[DFT (LDA)] Li2RuSb2 (Cmcm): electronic DOS in a window of about ±0.2 eV centered on the Fermi energy = 0.452 states/eV per atom
[PBE0@PBE] 2H-MoSe2 (P63/mmc): calculated largest spacing between adjacent energy levels near the Fermi level = 1.849 eV, calculated gap between the highest occupied and lowest unoccupied levels = 1.849 eV [expt.: band gap = 1.08 eV (2H, 300 K, photocurrent spectroscopy)]
[DFT-PBEsol] hexagonal Gd2O3 (P-3m1): atomic volume = 13.9 Å³/atom [expt.: Gd2O3 (Ia-3): volume = 15.70 Å³/atom (diffraction)]
[DFT-PBEsol] Ba2SrTi3O9 (Cmmm) (remark: doubtful): orientationally averaged effective hole mass (harmonic average) = 1.137 m0
[HSE06@PBE] BAlNP (R3m), (11-20)-oriented surface, 4.7 Å film: calculated min. direct gap = 1.394 eV
[PET-MAD-S 1.6 (machine-learned potential)] tetragonal GeO2, (100)-oriented surface, 6.6 Å film: E_surf = 1.15 J m-2
[PBE+D3(BJ)] TiSnS4 (C2/m), sheet, 1 layer: electronic DOS in a window of about ±0.2 eV centered on the Fermi energy = 0.122 states/eV per atom
[DFT-PBEsol] NdRh2Si2 (I4/mmm), (100) surface, 8.1 Å film: E_surf = 2.03 J m-2
[DFT-PBEsol] YInTeSe (R3m), (11-20)-oriented surface, 6.3 Å film: E_surf = 0.59 J m-2
[DFT-PBEsol] LiRuIn2 (Fm-3m), (110)-oriented surface, 9.1 Å film: work function Φ = 4.29 eV
[DFT-HSE06] Pb3S2Se (P-3m1), (11-20)-oriented surface, 4.2 Å film: electron affinity (EA) = 2.89 eV
[DFT (LDA)] Ba2ZrTiO6 (P4mm) (remark: doubtful: it includes the strain energy of another functional's geometry): E_f = -3.57 eV per atom
[DFT-PBEsol] LuYO3 (P3m1), Zr substitutional on Lu, under +1% of biaxial strain in the (0001) plane, 1 in 6: lattice parameter a = 3.619 Å, c = 5.619 Å, mean distance between the dopant and its 4 nearest neighbours = 2.127 Å, relative change in mean atomic volume = -0.598 %
[HSEsol] Y2ScInN4 (R-3m), (11-20)-oriented surface, 6.7 Å film: calculated min. direct gap = 1.960 eV
[RPBE] In2GaAl2Sb5 (Cm), Pb substitutional on Al (site 1 of 2), 1 in 6 (remark: doubtful: it includes the strain energy of another functional's geometry): energy of substitution = 0.68 eV
[DFT-r2SCAN] C54 TiGe2: E_f = -0.40 eV per atom
[DFT-PBEsol] anatase TiO2 (I41/amd), (110)-oriented surface, 6.7 Å film: VBM depth below vacuum = 6.54 eV [expt.: TiO2 (anatase, I41/amd): ionisation energy = 7.3 eV (valence band maximum relative to vacuum)]
[DFT-PBEsol] ordered SnS1.75Te0.25 (R3m), neutral Sn self-interstitial, 24-atom cell: calculated gap between the highest occupied and lowest unoccupied levels = 0.000 eV
[MACE-MPA-0 (machine-learned potential)] HfTiN2 (P-6m2), (11-20) surface, 7.6 Å film: E_surf = 2.33 J m-2
[DFT-PBEsol] BiNbTe4 (Pmn21), (100)-oriented surface, 3.8 Å film: electron affinity (EA) = 4.03 eV
[DFT-PBE] ordered PtGe0.5Si0.5 (Pmn21), (100)-oriented surface, 7.3 Å film: average distance from each atom to its closest neighbor = 2.421 Å, slab thickness between the outermost nuclei = 5.887 Å, minimum nearest-neighbour distance = 2.358 Å
[PBE+D3(BJ)] CaNiPI (R3m), 2D slab, 3 layers: average distance from each atom to its closest neighbor = 2.622 Å, thickness between the outermost atoms = 18.84 Å, mean interlayer distance = 7.329 Å
[PBE+D3(BJ)] CuO (P42/mmc), (101)-oriented surface, 5.1 Å film (remark: doubtful: it includes the strain energy of another functional's geometry): E_surf = 0.86 J m-2
[DFT-PBEsol] SnSi2CGe2 (P3m1), neutral Si vacancy (next to 4 Ge), 24-atom cell: average outward movement of the atoms coordinating the defect site = -0.405 Å, greatest distance moved by any host atom = 0.427 Å